Compound  Symmetry  experiment  Theory  Remark  Result
CsSbAsF7  P1, no. 1  -  r2SCAN meta-GGA  -  net magnetic moment μ 0.00 Bohr magnetons per atom
Sn3Bi2Sb6  R-3m, no. 166  -  r2SCAN+rVV10  -  net magnetic moment μ 0.00 Bohr magnetons per atom
K3RhGe  P4/nmm  -  r2SCAN meta-GGA  -  crystallographic density Dx 2.16 g/cm³; E_hull (compound itself excluded from the hull) 20 meV/atom; E_coh 2.64 eV atom⁻¹; Fermi-level density of states 0.46 per eV per atom
Be2ThB2O7  Pmn21, no. 31  -  GGA-PBEsol  without LO-TO splitting  highest optical phonon frequency at Γ 1158 cm-1
ilmenite-type AgSbO3  -  AgSbO3 (Fd-3m): band gap = 2.3 eV (powder, spectroscopic ellipsometry)  HSE06 hybrid DFT  -  calculated lowest direct bandgap 1.98 eV; crystallographic density Dx 6.59 g/cm³; E_hull (compound itself excluded from the hull) 13 meV/atom
Hg2SiF6  P3m1, no. 156  -  r2SCAN meta-GGA  -  net magnetic moment μ 0.00 Bohr magnetons per atom
Y2Tc3Ru  P63/mmc, no. 194  -  r2SCAN meta-GGA  -  crystallographic density Dx 8.75 g/cm³; E_hull (compound itself excluded from the hull) -33 meV/atom; E_coh 5.79 eV atom⁻¹; Fermi-level density of states 1.04 per eV per atom
Hg2As3Br  C2/c  -  r2SCAN+rVV10  -  frequency of the softest optical mode at the Brillouin-zone center 31 cm-1; highest Γ-point phonon frequency including LO–TO splitting 263 cm-1
AlBO3  Imm2, no. 44  -  r2SCAN, of the electrons alone, at long wavelengths  -  refractive index n 1.530; optical anisotropy Δn 0.090
GaOF  Pmn21, no. 31  -  r2SCAN meta-GGA  -  formation energy per atom -2.41 eV atom⁻¹
Zr3NbGa2  P-3m1, no. 164  -  r2SCAN meta-GGA  -  ρ(300 K) for 8 nm × 8 nm wire from r2SCAN 56.6 uOhm cm
BaHg  Pm-3m, no. 221  -  r2SCAN meta-GGA  -  crystallographic density Dx 7.77 g/cm³; E_hull (compound itself excluded from the hull) -46 meV/atom; E_coh 1.84 eV atom⁻¹; Fermi-level density of states 0.69 per eV per atom
LiBa(CO3)F  P-6, no. 174  -  r2SCAN+rVV10  -  net magnetic moment μ 0.00 Bohr magnetons per atom
KAuCl3  C2/m, no. 12  -  r2SCAN+rVV10  -  calculated VBM–CBM gap 0.80 eV
TlBa2Br3F2  I4/mmm, no. 139  -  HSE06 hybrid DFT  -  calculated VBM–CBM gap 3.17 eV
LaNi4Sn2  I4/mcm, no. 140  -  r2SCAN meta-GGA  -  V/N 16.7 Å³/atom